Simulation summary

When Y2BeAl2O7 (P-421m) is calculated with r2SCAN+U, at the ground state's structure, the estimated depth of the Ce³⁺ 5d level below the conduction band edge is 0.83 eV. When Fe7Pd3 (P4/nmm) is calculated with r2SCAN, the modulus of elasticity in shear is 57 GPa and the Young's modulus of elasticity is 154 GPa. Measurements on Fe7Pd3 (alloy, Fm-3m) find a Young's modulus of 72 GPa (295 K, vibrating reed). When ZnV2O6 (zinc metavanadate) (C2/m) is calculated with DD-RSH-CAM with spin-orbit coupling, the computed bandgap is 5.09 eV. When ZnV2O6 (C2) is measured, the optical gap is 2.09 eV (from a Tauc plot for an indirect gap, at an unstated temperature, by diffuse reflectance, on a powder). When CaHfS3 (Pnma) is calculated with r2SCAN+rVV10, the computed bandgap is 0.97 eV. When Zn13CrO14 (P1) is calculated with PBEsol, the net magnetic moment μ is 0.00 μB per atom. We ran r2SCAN+rVV10 on Pt5Ge(0001) surface (P-3m1) and found that its work function φ is 5.36 eV. When K2WMo2O10 (P212121) is calculated with r2SCAN+U+rVV10, the cell volume per atom is 14.5 A^3/atom. When a neutral Se vacancy in K3Sc3Po2Se4 (C2/m) (Se-rich) is calculated with r2SCAN, the defect formation energy is 4.45 eV. When Ca2FeNbO6 (P21/c) is calculated with r2SCAN+U, the net magnetic moment μ is 0.00 μB per atom. We ran r2SCAN+U+rVV10 on CuGa3O5(21-30) surface (P-6m2) (remark: may be polar) and found that its E_surf is 1.42 J/m^2. We ran r2SCAN on NdZnAsO (P4/nmm) and found that its cell volume per atom is 18.4 A^3/atom. We ran r2SCAN+rVV10 on Cs2WO4 (Pnma) and found that its bulk elastic modulus is 26 GPa.